{"compound": "L12 ZrPt3", "space_group": "Pm-3m", "method": "LDA", "average volume per atom [Å^3/atom]": 16, "expt.": "volume 15.88 Å³/atom (diffraction)"}
{"compound": "Ba6Mg15Mn8", "space_group": "Fm-3m", "method": "PBE", "magnetic moment [μB/atom]": 1.1}
{"compound": "naphthalene (C10H8)", "system": "under an applied pressure of 0.5 GPa", "method": "r²SCAN+D3(BJ)", "average volume per atom [Å^3/atom]": 9, "expt.": "C10H8 (P21/c) at ambient pressure: volume 9.50 Å³/atom (80 K, diffraction)"}
{"compound": "CuNCO", "space_group": "P21/m", "system": "+0.75% biaxial strain in the (001) plane", "method": "HSE06+D3", "computed minimum direct energy gap [eV]": 4.665, "reciprocal of the direction-averaged inverse hole effective mass [m₀]": 1.698, "E_strained − E_unstrained [meV/atom]": -0.049, "mean in-plane stress σ∥ (positive = tensile) [GPa]": 0.135}